Computed values

When Li2PbTa2O7 (I4/mmm) is calculated with DFT (PBEsol), the ρ$_{calc}$ is 8.106 g/cm3, the mean distance to the closest neighbouring atom is 2.038 Å, the lattice parameter a is 3.960 Å, the c-axis length is 18.16 Å and the average of the 6 shortest interatomic distances from the Ta site is 1.989 Å. Experiment gives unstrained BN (cubic, F-43m) a density of 3.48 g/cm³ (theoretical full density). We ran DFT (PBE) on boron nitride (#216) (-1.2% uniaxial strain along [110]) and found that its ρ$_{calc}$ is 3.494 g/cm3, its mean distance to the closest neighbouring atom is 1.559 Å, its d$_{min}$(B–first shell) is 1.559 Å, its distance from boron to the furthest atom in its first coordination sphere is 1.570 Å and its mean strain normal to the load axis is 0.126 %. We ran DFT (PBEsol) on InGaSe$_{3}$ (#12) and found that its ρ$_{calc}$ is 5.732 g/cm3, its mean distance to the closest neighbouring atom is 2.561 Å, its lattice parameter a is 16.43 Å, its cell parameter along the b axis is 3.978 Å, its c-axis length is 7.678 Å and its β angle of the conventional unit cell is 103.3 degrees. When Mg$_{4}$MnN$_{4}$ (#215) is calculated with DFT (PBEsol), the ρ$_{calc}$ is 3.155 g/cm3, the mean distance to the closest neighbouring atom is 2.051 Å, the lattice parameter a is 4.785 Å and the average of the 4 shortest interatomic distances from the Mn site is 2.009 Å. We ran DFT (PBEsol) on Ti$_{3}$Fe$_{5}$ (#229) (-2% biaxial strain in the (001) plane) and found that its ρ$_{calc}$ is 7.460 g/cm3, its mean distance to the closest neighbouring atom is 2.482 Å, its d$_{min}$(Fe–first shell) is 2.482 Å, its distance from iron to the furthest atom in its first coordination sphere is 2.482 Å and its out-of-plane strain normal to (001) is 1.722 %. We ran DFT (PBEsol) on IrPdNi₂Si₄ (Pm, #6) and found that its ρ$_{calc}$ is 8.374 g/cm3, its mean distance to the closest neighbouring atom is 2.318 Å, its lattice parameter a is 5.371 Å, its cell parameter along the b axis is 3.321 Å, its c-axis length is 5.874 Å and its β angle of the conventional unit cell is 90.25 degrees. As measured, SiC (4H, P63mc) has a density of 3.208 g/cm³ (288 K). When carborundum (#156) is calculated with DFT (PBE), the ρ$_{calc}$ is 3.156 g/cm3, the mean distance to the closest neighbouring atom is 1.898 Å, the lattice parameter a is 3.099 Å, the c-axis length is 12.68 Å and the minimum pair distance r$_{min}$ around Si sites is 1.897 Å. We ran DFT (PBEsol) on NbSi2C2Sn (P3m1) and found that its ρ$_{calc}$ is 5.518 g/cm3, its mean distance to the closest neighbouring atom is 2.026 Å, its lattice parameter a is 3.148 Å, its c-axis length is 10.23 Å and its average of the 3 shortest interatomic distances from the Nb site is 2.642 Å. When Hf3ZrSe8 (I-42m) is calculated with DFT (PBEsol), the ρ$_{calc}$ is 7.526 g/cm3, the mean distance to the closest neighbouring atom is 2.628 Å, the lattice parameter a is 6.459 Å, the c-axis length is 13.31 Å and the first-shell ⟨d⟩ at the Se site is 3.044 Å. When Hf$_{2}$ZrTaN$_{4}$ (#65) is calculated with DFT (PBEsol), the ρ$_{calc}$ is 12.67 g/cm3, the mean distance to the closest neighbouring atom is 2.221 Å, the lattice parameter a is 6.341 Å, the cell parameter along the b axis is 8.959 Å, the c-axis length is 3.163 Å and the average of the 6 shortest interatomic distances from the Ta site is 2.203 Å. We ran r2SCAN meta-GGA on BaSrHfNbO$_{6}$ (#216) and found that its ρ$_{calc}$ is 7.124 g/cm3, its mean distance to the closest neighbouring atom is 2.208 Å, its lattice parameter a is 8.204 Å and its average of the 6 shortest interatomic distances from the Nb site is 2.030 Å. We ran DFT (PBE) on NbWCSi (#123) and found that its ρ$_{calc}$ is 9.629 g/cm3, its mean distance to the closest neighbouring atom is 2.388 Å, its lattice parameter a is 3.376 Å, its c-axis length is 4.793 Å and its average of the 6 shortest interatomic distances from the W site is 2.390 Å. When PbZnTe$_{2}$ (#186) is calculated with rVV10, the ρ$_{calc}$ is 6.390 g/cm3, the mean distance to the closest neighbouring atom is 2.803 Å, the lattice parameter a is 4.400 Å, the c-axis length is 16.36 Å and the first-shell ⟨d⟩ at the Te site is 2.709 Å. We ran PBE+D3(BJ) on In$_{2}$Se$_{2}$HI (#25) and found that its ρ$_{calc}$ is 6.271 g/cm3, its mean distance to the closest neighbouring atom is 2.511 Å, its lattice parameter a is 3.762 Å, its cell parameter along the b axis is 3.859 Å, its c-axis length is 9.401 Å and its first-shell ⟨d⟩ at the In site is 2.205 Å. We ran r2SCAN meta-GGA on ZrWTe$_{4}$ (#7) and found that its ρ$_{calc}$ is 7.716 g/cm3, its mean distance to the closest neighbouring atom is 2.762 Å, its lattice parameter a is 6.926 Å, its cell parameter along the b axis is 6.827 Å, its c-axis length is 7.268 Å and its β angle of the conventional unit cell is 100.3 degrees. When ScY$_{3}$O$_{6}$ (#164) is calculated with DFT (PBE), the ρ$_{calc}$ is 4.550 g/cm3, the mean distance to the closest neighbouring atom is 2.211 Å, the lattice parameter a is 3.659 Å, the c-axis length is 12.83 Å and the first-shell ⟨d⟩ at the Y site is 2.235 Å. In the lab, CsPbBr3 (Pm-3m) shows a = 5.874 Å (cubic perovskite). In the lab, CsPbBr3 (orthorhombic, Pnma) shows a density of 4.87 g/cm³ (300 K). When cubic caesium lead bromide (#221) is calculated with DFT (PBE), the ρ$_{calc}$ is 4.436 g/cm3, the mean distance to the closest neighbouring atom is 3.254 Å, the lattice parameter a is 6.010 Å and the average of the 6 shortest interatomic distances from the Pb site is 3.005 Å. When GaAlSeO$_{6}$ (#113) is calculated with DFT (PBE), the ρ$_{calc}$ is 5.196 g/cm3, the mean distance to the closest neighbouring atom is 1.856 Å, the lattice parameter a is 4.472 Å, the c-axis length is 8.683 Å and the average of the 6 shortest interatomic distances from the Se site is 1.834 Å. When WMo$_{2}$N$_{3}$ (#187) is calculated with DFT (PBEsol), the ρ$_{calc}$ is 11.73 g/cm3, the mean distance to the closest neighbouring atom is 2.158 Å, the lattice parameter a is 2.829 Å, the c-axis length is 17.06 Å and the average of the 6 shortest interatomic distances from the W site is 2.168 Å. When BaMgGe (P4/nmm) is measured, the density is 4.56 g/cm³ (anti-PbFCl type, from cell volume, X-ray) and a = 4.64, c = 7.92 Å (anti-PbFCl type). We ran DFT (PBE) on BaMgGe (#129) and found that its ρ$_{calc}$ is 4.457 g/cm3, its mean distance to the closest neighbouring atom is 3.067 Å, its lattice parameter a is 4.689 Å, its c-axis length is 7.937 Å and its average of the 4 shortest interatomic distances from the Mg site is 2.865 Å. We ran DFT (PBEsol) on Zn$_{4}$HfSiO$_{8}$ (#82) and found that its ρ$_{calc}$ is 5.701 g/cm3, its mean distance to the closest neighbouring atom is 1.833 Å, its lattice parameter a is 7.154 Å, its c-axis length is 6.784 Å and its average of the 4 shortest interatomic distances from the Hf site is 1.933 Å. We ran DFT (PBE) on V$_{3}$S$_{2}$ (#155) and found that its ρ$_{calc}$ is 5.013 g/cm3, its mean distance to the closest neighbouring atom is 2.285 Å, its lattice parameter a is 5.177 Å, its c-axis length is 9.289 Å and its average of the 8 shortest interatomic distances from the V site is 2.650 Å. When SrSiSb (#146) is calculated with DFT (PBEsol), the ρ$_{calc}$ is 4.520 g/cm3, the mean distance to the closest neighbouring atom is 2.760 Å, the lattice parameter a is 10.30 Å, the c-axis length is 11.40 Å and the average of the 3 shortest interatomic distances from the Sb site is 2.891 Å. In the lab, Ga2O3 (Ia-3) shows a = 9.255 Å (film, X-ray diffraction). In the lab, Ga2O3 (α, R-3c) shows a density of 6480 kg/m³. We ran r2SCAN meta-GGA on Ga2O3 (Ia-3) and found that its ρ$_{calc}$ is 6.220 g/cm3, its mean distance to the closest neighbouring atom is 1.943 Å, its lattice parameter a is 9.286 Å and its average of the 6 shortest interatomic distances from the Ga site is 2.002 Å.